{"formula": "alpha-Ti", "sg": "P63/mmc", "case": "+3% shear strain between [11-20] and [1-100]", "xc": "LDA", "remark": "without LO-TO splitting", "ω_max(Γ) [cm^-1]": 211}
{"formula": "RbKMgH4", "sg": "I4mm", "xc": "r2SCAN", "ε_s": 7.3}
{"formula": "L12 Ni3Fe", "case": "biaxial ε_∥ = +1.2%, (001) plane", "xc": "HSE06", "lowest optical-branch frequency at the BZ center (negative for an imaginary mode) [cm^-1]": 202.6}
{"formula": "TiCoSi", "sg": "P-62m", "case": "-1.2% uniaxial deformation along [11-20]", "xc": "r2SCAN", "atomic volume [A^3/atom]": 12.6}
{"formula": "ZnAgAl2", "sg": "P4/mmm", "xc": "PET-OMat-S (machine-learned potential)", "enthalpy of formation [eV per atom]": 0.01}
{"formula": "HgAl2PbCl4", "sg": "C2/m", "xc": "PBEsol", "lowest optical-branch frequency at the BZ center (negative for an imaginary mode) [cm^-1]": -25.92}
{"formula": "MgAu2SiSSe3", "sg": "Cm", "xc": "PBEsol", "remark": "without LO-TO splitting", "ω_max(Γ) [cm^-1]": 428}
{"formula": "KLaCs2I6", "sg": "R3", "xc": "PBEsol+D3(BJ)", "calculated band gap [eV]": 3.34}
{"formula": "TaVW2", "sg": "Imm2", "case": "in the unit cell of TaNbW2", "xc": "PBEsol", "near-Fermi-level density of states (DOS, window half-width ≈ 0.2 eV) [states/eV per atom]": 0.856, "mean Fermi velocity ⟨v_F⟩ [10⁵ m/s]": 4.534, "isotropically averaged Drude plasma energy [eV]": 6.106, "ρ × λ (directional average) [10⁻¹⁶ Ω m²]": 7.567}
{"formula": "ScPdNi4", "sg": "F-43m", "case": "-3% uniaxial strain along [110]", "xc": "SevenNet-0 (machine-learned potential)", "atomic volume [A^3/atom]": 12.9}
{"formula": "CdAl2SeTe3", "sg": "P1", "case": "+3% uniaxial deformation along [010]", "xc": "LDA", "calculated band gap [eV]": 1.40}
{"formula": "LiNbOsSn", "sg": "F-43m", "xc": "r2SCAN", "lowest optical-branch frequency at the BZ center (negative for an imaginary mode) [cm^-1]": 173.9, "⟨ε_∞⟩": 22.59, "long-wavelength index of refraction (isotropic average)": 4.753, "refractive index difference n_e − n_o": 0.000}
{"formula": "NbZnCu4", "sg": "F-43m", "xc": "HSE06", "calculated band gap [eV]": 0.00}
{"formula": "Sn3GeO8", "sg": "P-4m2", "case": "biaxial ε_∥ = +1%, (110) plane", "xc": "r2SCAN", "ε_s": 15.0}
{"formula": "RbTlPb2Cl6", "sg": "R3", "xc": "PET-OMAD-S (machine-learned potential)", "enthalpy of formation [eV per atom]": -1.30}
{"formula": "magnesium germanium nitride (MgGeN2)", "sg": "I-42d", "xc": "PBEsol", "enthalpy of formation [eV per atom]": -0.68}
{"formula": "magnesium molybdate (MgMoO4)", "sg": "I41/amd", "xc": "PBEsol", "⟨ε_∞⟩": 3.614, "long-wavelength index of refraction (isotropic average)": 1.901, "refractive index difference n_e − n_o": 0.047, "measured": "MgMoO4 (C2/m): refractive index 1.82 (powder, at 589 nm, least principal value, grain immersion in white light)"}
{"formula": "Hf2SnS4Se2", "sg": "P-3m1", "case": "sheared by +3.6% between the [0001] and [1-100] axes", "xc": "r2SCAN+D3(BJ)", "calculated E_g (direct) [eV]": 1.287}
{"formula": "CsNdS2", "sg": "P63/mmc", "case": "biaxial ε_∥ = -3%, (0001) plane", "xc": "PBEsol", "unit cell dimension a [Å]": 4.035, "cell length c [Å]": 16.10, "ρ [g/cm^3]": 4.992, "⟨d_NN⟩ [Å]": 2.941, "minimum first-shell distance around S [Å]": 2.780, "maximum distance from S to its first-shell neighbors [Å]": 2.780, "measured": "unstrained CsNdS2 (P63/mmc): a = 4.205 Å"}
{"formula": "FeIr3", "sg": "Fmmm", "xc": "r2SCAN", "net spin moment [Bohr magnetons per atom]": 0.89}
{"formula": "Cu2HgZrSe2Te2", "sg": "Fmm2", "case": "+2% biaxial strain parallel to (100), zero out-of-plane strain", "xc": "PET-OMat-S (machine-learned potential)", "E_strain [meV atom⁻¹]": 7.373, "mean in-plane stress (negative in compression) [GPa]": 2.022}
{"formula": "NiAgCu3", "sg": "Imm2", "case": "+3% biaxial strain parallel to (001), zero out-of-plane strain", "xc": "MS1", "calculated band gap [eV]": 0.00}
{"formula": "ZrZnAg", "sg": "I4mm", "xc": "mBEEF", "atomic volume [A^3/atom]": 17.9}
{"formula": "Fe6TlGe", "sg": "P4/mmm", "xc": "MACE-MPA-0 (machine-learned potential)", "remark": "without LO-TO splitting", "ω_max(Γ) [cm^-1]": 224}
{"formula": "MgYPd2", "sg": "Fm-3m", "xc": "r2SCAN", "atomic volume [A^3/atom]": 18.9}
{"formula": "MoN2F4", "sg": "P-1", "xc": "vdW-DF2", "remark": "without LO-TO splitting", "ω_max(Γ) [cm^-1]": 2412}
{"formula": "Ga4C3", "sg": "R-3m", "case": "biaxial ε_∥ = +0.8%, (0001) plane", "xc": "PET-OMat-S (machine-learned potential)", "E_strain [meV atom⁻¹]": 1.747, "mean in-plane stress (negative in compression) [GPa]": 2.695}
{"formula": "La3Y3Au4Zn2", "sg": "I4/mmm", "xc": "MACE-MPA-0 (machine-learned potential)", "transverse elastic wave velocity in the polycrystal [km/s]": 1.508, "θ_D^el [K]": 172.3}
{"formula": "LaAu4Zn", "sg": "F-43m", "xc": "N12", "near-Fermi-level density of states (DOS, window half-width ≈ 0.2 eV) [states/eV per atom]": 0.589}
{"formula": "Au2GaBS4", "sg": "I-4", "xc": "PET-OMat-S (machine-learned potential)", "remark": "without LO-TO splitting", "ω_max(Γ) [cm^-1]": 579}
{"formula": "TaNb3Ga2B2", "sg": "Cm", "xc": "HISS", "atomic volume [A^3/atom]": 14.8}
{"formula": "zinc-blende MgSe", "sg": "F-43m", "xc": "PBEsol on HSE06 bands+SOC", "remark": "doubtful: a label or description may not fit the structure that was computed", "directionally averaged hole mobility at room temperature [cm²/(V s)]": 15.26, "μ_h (strain-plane average, 300 K) [cm²/(V s)]": 15.26, "hole drift mobility perpendicular to the plane of strain (T = 300 K) [cm²/(V s)]": 15.26}